[r²SCAN] K2NaGeOF5 in I4mm, +1.5% biaxial strain in the (110) plane: CBM effective mass = 0.58 m₀
[r²SCAN] CrAl in Fd-3m: total magnetic moment per atom = 0.00 μB per atom
[MACE-MPA-0 (machine-learned potential)] LaAgS in P4/nmm: C11 = 48.67 GPa, C12 = 35.23 GPa, C13 = 31.98 GPa, C33 = 77.55 GPa, C44 = -106.3 GPa
[HSE06+D3] C2H12F6N6Ti in C2/m, +2.4% biaxial strain in the (001) plane: maximum distance from Ti to its first-shell neighbors = 1.874 Å, (001) out-of-plane strain = -2.470 %
[GGA-PBEsol] CdFe2O4 in Imma, on the lattice of MgFe2O4: longitudinal sound speed in the polycrystalline material = 6.549 km s⁻¹, transverse acoustic velocity v_T in polycrystalline form = 2.522 km s⁻¹, θ_D from elastic constants = 393.5 K
[HSE] TiTaNiGe5 in P4/mmm: density of electronic states g(E) within roughly 0.2 eV on either side of the Fermi level = 0.407 states/eV per atom
[HISS] Ta3C2 in Cmcm: density of electronic states g(E) within roughly 0.2 eV on either side of the Fermi level = 0.309 states/eV per atom
[PET-OMAD-S (machine-learned potential)] Zn2TiTe4 in I-42m: C44 = 13.80 GPa, Voigt-Reuss-Hill Poisson ratio ν_VRH = 0.301, longitudinal sound speed in the polycrystalline material = 2.764 km s⁻¹, transverse acoustic velocity v_T in polycrystalline form = 1.476 km s⁻¹, θ_D from elastic constants = 158.2 K
[HSE] BaSrHfS4 in Cmmm, +1% biaxial strain in the (001) plane: cell volume per atom = 27.0 A^3/atom
[PET-OMAD-S (machine-learned potential)] Cs2InSb in P21/m, -0.5% uniaxial strain along [010]: cell volume per atom = 46.6 A^3/atom
[GGA-PBEsol] CaPdGe in P21/c, on the lattice of CaPdSi: bulk elastic modulus = 86 GPa
[HSE06+D3] C6H10Br2HgN2S4 in P-1, at 6 GPa: cell volume per atom = 11.1 A^3/atom [measured: C6H10Br2HgN2S4 (P-1) at ambient pressure: volume = 14.02 Å³/atom (293 K, diffraction)]
[HISS] ZrB12 in Fm-3m: lowest optical-branch frequency at the BZ center (negative for an imaginary mode) = 195.5 cm^-1
[HSE] Ru2N in I41/amd (remark: doubtful: it includes the strain energy of another functional's geometry): formation enthalpy = 0.56 eV per atom
[r²SCAN] Sc4ZrO in C2/c: cell length a = 14.33 Å, cell parameter along the b axis = 5.696 Å, c-axis length = 6.076 Å, theoretical density = 3.982 g/cm3, mean nearest-neighbour distance = 2.389 Å, conventional unit-cell parameter β = 105.1 degrees
[r²SCAN] Ba8Sn3GeP8 in P1 (remark: doubtful): harmonic mean of the directional hole effective masses = 0.660 m₀
[MACE-MPA-0 (machine-learned potential)] Ba2SnTiO6 in P4/mmm, started as P4/mmm: cell volume per atom = 13.8 A^3/atom
[r2SCANh] AsCl5 in C2/m, at 2 GPa: calculated energy gap = 2.26 eV
[WC] Sn8Si7C in R3m (remark: doubtful: it includes the strain energy of another functional's geometry): formation enthalpy = 0.32 eV per atom
[r²SCAN] Ti5Ga2N3 in R-3m, at 2 GPa: cell volume per atom = 12.1 A^3/atom
[MACE-MPA-0+D3(BJ) (machine-learned potential)] ScTaO4 in Pnc2: energy relative to the ordered P2/c structure = 15.29 meV atom⁻¹
[HSE] CdZn4O5 in I4/mmm, -2% biaxial strain in the (001) plane: cell volume per atom = 10.5 A^3/atom
[GFN1-xTB (tight binding)] V6C3N in R3: cell volume per atom = 10.1 A^3/atom
[r²SCAN] Rb2SeI6 in Fm-3m: VRH shear modulus G = 5.91 GPa, Hill Young's modulus E_H = 15.26 GPa, C11 = 17.23 GPa, C12 = 9.57 GPa, C44 = 7.91 GPa